{"compound": "Cr3S4", "system": "sheet, on the lattice of Cr3Se4", "method": "WC", "net magnetic moment μ [μB/atom]": 1.43}
{"compound": "rhombohedral CoPd", "space_group": "No. 166", "experiment": "CoPd (phase not stated): saturation moment per atom = 1.16 μB", "method": "DFT-PBEsol", "net magnetic moment μ [μB/atom]": 1.07}
{"compound": "MoFe2Al", "space_group": "I4/mmm", "system": "+2.25% biaxial strain in the (001) plane, other dimensions held", "method": "DFT (LDA)", "net magnetic moment μ [μB/atom]": 0.00}
{"compound": "monoclinic VCuCl2F", "space_group": "No. 12", "system": "at 4.5 GPa", "method": "hybrid DFT (HSE06)", "net magnetic moment μ [μB/atom]": 0.00}
{"compound": "monoclinic RbFeV2O7", "space_group": "No. 13", "method": "DFT (r2SCAN)", "net magnetic moment μ [μB/atom]": 0.00}
{"compound": "monoclinic Rb2ZnV2O7", "space_group": "No. 9", "method": "DFT (r2SCAN)", "net magnetic moment μ [μB/atom]": 0.00}
{"compound": "MnZnS2", "space_group": "Cm", "system": "-1% biaxial strain in the (010) plane", "method": "DFT-PBEsol", "net magnetic moment μ [μB/atom]": 0.00}
{"compound": "L10 NiFe", "space_group": "No. 123", "experiment": "Fe0.5Ni0.5 (alloy, Fm-3m): saturation moment per atom = 1.56 μB (single crystal, 300 K, disordered, volume magnetization)", "method": "WC", "net magnetic moment μ [μB/atom]": 1.63}
{"compound": "Fe5Ni", "space_group": "Cmmm", "system": "+1.5% biaxial strain in the (001) plane", "method": "PW91", "net magnetic moment μ [μB/atom]": 2.29}
{"compound": "trigonal YbMn2Sb2", "space_group": "No. 164", "system": "-2% biaxial strain in the (0001) plane", "method": "DFT-PBE", "net magnetic moment μ [μB/atom]": 0.00}
{"compound": "tetragonal Mn2AsCl", "space_group": "No. 99", "system": "+2.4% biaxial strain in the (001) plane", "method": "MS2", "net magnetic moment μ [μB/atom]": 0.00}
{"compound": "tetragonal CoZnIrO4", "space_group": "No. 91", "method": "DFT (r2SCAN)", "net magnetic moment μ [μB/atom]": 0.57}
{"compound": "tetragonal NiMn", "space_group": "No. 123", "system": "-0.75% uniaxial strain along [001]", "method": "DFT-PBE", "net magnetic moment μ [μB/atom]": 0.00}
{"compound": "orthorhombic Nb3Cr2Ga11Al2", "space_group": "No. 65", "method": "DFT-PBE", "net magnetic moment μ [μB/atom]": 0.00}
{"compound": "Mn3Ni3AsP2", "space_group": "P-6", "system": "+2.4% biaxial strain in the (0001) plane", "method": "DFT-PBE", "net magnetic moment μ [μB/atom]": 0.80}
{"compound": "orthorhombic ScNiAl", "space_group": "No. 38", "method": "DFT-PBE", "net magnetic moment μ [μB/atom]": 0.00}
{"compound": "BaNiF4", "space_group": "Cmc21", "system": "+1.5% uniaxial strain along [100], other dimensions held", "method": "LAK", "net magnetic moment μ [μB/atom]": 0.33}
{"compound": "monoclinic FeCo2Mn", "space_group": "No. 12", "method": "DFT (r2SCAN)", "net magnetic moment μ [μB/atom]": 2.46}
{"compound": "orthorhombic LiFePO4", "space_group": "No. 43", "system": "spins alternating (001) planes", "experiment": "LiFePO4 (orthorhombic olivine, Pnma): saturation moment per atom = 0.6286 μB (single crystal, in a saturating field, 5 K, pulsed-field magnetization)", "method": "DFT (LDA)", "net magnetic moment μ [μB/atom]": 0.00}
{"compound": "cubic CaMn3Co4O12", "space_group": "No. 204", "method": "DFT (r2SCAN)", "net magnetic moment μ [μB/atom]": 0.95}
{"compound": "orthorhombic SrRuO3", "space_group": "No. 74", "experiment": "SrRuO3 (orthorhombic distorted perovskite (GdFeO3 type), Pnma): saturation moment per atom = 0.28 μB (high-field magnetization)", "method": "vdW-DF-cx", "net magnetic moment μ [μB/atom]": 0.37}
{"compound": "hexagonal AgCuNi2O4", "space_group": "No. 194", "method": "DFT (r2SCAN)", "net magnetic moment μ [μB/atom]": 0.25}
{"compound": "cubic NdFeO3", "space_group": "No. 221", "system": "at 20 GPa", "method": "DFT-PBEsol", "remark": "not the ground state", "net magnetic moment μ [μB/atom]": 1.14}
{"compound": "Ba2FeVO6", "space_group": "Pmm2", "method": "DFT-PBEsol", "net magnetic moment μ [μB/atom]": 0.38}